compound & space group & case & method & remark & result & measured \\
\hline
ZrPb3O8 & C222 & - & PBEsol & - & formation energy from the elements -1.46 eV atom⁻¹ & - \\
CuAlTe2 & No. 160 & +3% strain applied along the [1-100] axis & r2SCAN & - & mean atomic volume 27.9 Å³/atom & - \\
K2BaMo2O8 & R-3m & -1% uniaxial strain along [1-100] & HSE06 & - & computed energy gap 5.97 eV & - \\
CoNiAgAl & No. 25 & - & PBEsol & - & bulk modulus B 159 GPa & - \\
Ta2NbSi & No. 40 & - & TM & - & computed energy gap 0.00 eV & - \\
SnPbS4 & P3m1 & 1 + 1 superlattice & r²SCAN+D3(BJ) & - & computed energy gap 0.78 eV & - \\
Ga5Al3Sb4As4 & No. 38 & - & PET-OMAD-S (machine-learned potential) & - & formation energy from the elements -0.21 eV atom⁻¹ & - \\
chalcopyrite In0.5Ga0.5As & - & - & HSE06 & - & D_calc 5.432 g/cc; mean distance to the closest neighbouring atom 2.512 Å; lattice parameter a 5.905 Å; length of lattice vector c 11.73 Å; average distance from As to its 4 nearest neighbors 2.554 Å & - \\
SrSn4Se2S3 & No. 44 & - & r2SCAN & - & CBM effective mass 0.16 mₑ & - \\
Na2YGaS4 & I-4 & - & PBEsol & doubtful: it relaxed to a cell whose proportions differ from the given one's by over 8% & CBM effective mass 0.82 mₑ & - \\
ordered Cd0.5Zn0.5S & No. 31 & - & rSCAN & - & computed energy gap 1.96 eV & - \\
theta-Al2O3 & No. 12 & - & PBEsol & without LO-TO splitting & maximum zone-center phonon frequency (no LO-TO splitting) 816 cm⁻¹ & Al2O3 (corundum, R-3c): highest zone-centre phonon = 751 cm⁻¹ (ceramic, Raman backscattering) \\
KNaMg2Si4O10F2 & C2/m & - & PBEsol & - & frequency of the lowest Γ-point optical mode (negative values denote imaginary frequencies) 59.41 cm⁻¹ & - \\
Ru3Zr2Si & No. 164 & - & PBEsol & - & v_t (polycrystal) 3.228 km/s; Debye temperature derived from elastic moduli 432.3 K & - \\
Mg2Cd2Zn2Se5S & No. 5 & - & r²SCAN+D4 & - & computed energy gap 1.90 eV & - \\
wurtzite-derived Mg2PN3 & - & +2% (100) biaxial strain, out-of-plane dimension fixed & MGGAC & - & computed energy gap 4.39 eV & unstrained Mg2PN3 (Cmc21): optical gap = 5.0 eV (at an unstated temperature, by diffuse reflectance spectroscopy) \\
Mg2TeSe & P4/mmm & - & PBEsol & - & highest phonon frequency at q = 0 for the cell used in the calculation 246.5 cm⁻¹; excess enthalpy over a mechanical mixture of Fm-3m MgSe and Fm-3m MgTe 53.66 meV per atom & - \\
Cd2Zn4S2TeSe3 & No. 5 & - & LDA & - & computed E_g (direct) 0.705 eV & - \\
Rh2In3 & No. 164 & external pressure of 8 GPa & vdW-DF-cx & - & DOS near E_F (about ±0.2 eV) 0.606 states/eV per atom & - \\
Zn2SbBr & No. 115 & - & PET-OMAD-S (machine-learned potential) & - & mean atomic volume 27.4 Å³/atom & - \\
anti-CdI2-type Ti2O & - & - & PET-OMat-S (machine-learned potential) & - & mean atomic volume 12.3 Å³/atom & - \\
Ga4NP2Bi & No. 160 & - & LDA & - & DOS near E_F (about ±0.2 eV) 0.196 states/eV per atom & - \\
MgZr2Cu & No. 99 & - & HSE06 & - & DOS near E_F (about ±0.2 eV) 0.345 states/eV per atom; average Fermi velocity 5.248 10⁵ m/s & - \\
Sn5STe4 & R-3m & - & MACE-MPA-0 (machine-learned potential) & - & frequency of the lowest Γ-point optical mode (negative values denote imaginary frequencies) -37.27 cm⁻¹ & - \\
ZrWSn2Se4S4 & No. 2 & - & PET-MAD-S 1.6 (machine-learned potential) & doubtful: the cell and its end members may not have kept one structure & excess enthalpy over a mechanical mixture of C2/m ZrWSn2S8 and C2/m ZrWSn2Se8 -3.407 meV per atom & - \\
Zr4Ti4SiGe3 & I4mm & - & LDA & - & formation energy from the elements -0.83 eV atom⁻¹ & - \\
CdLa2VO6 & No. 148 & - & r²SCAN+D3(BJ) & - & mean atomic volume 13.0 Å³/atom & - \\
Pd4CuGaAs & P4/mmm & - & PBEsol & doubtful & DOS near E_F (about ±0.2 eV) 0.450 states/eV per atom & - \\
RhPd & No. 164 & - & vdW-DF3-opt1 & - & mean atomic volume 14.3 Å³/atom & - \\
Mg3Zn2S3Se2 & No. 160 & - & PBEsol & without LO-TO splitting & maximum zone-center phonon frequency (no LO-TO splitting) 381 cm⁻¹ & - \\
W2CoRh & Pmm2 & - & AM05 & - & mean atomic volume 13.7 Å³/atom & - \\
Mg5S3SeTe & No. 44 & - & LDA & - & mean atomic volume 24.9 Å³/atom & - \\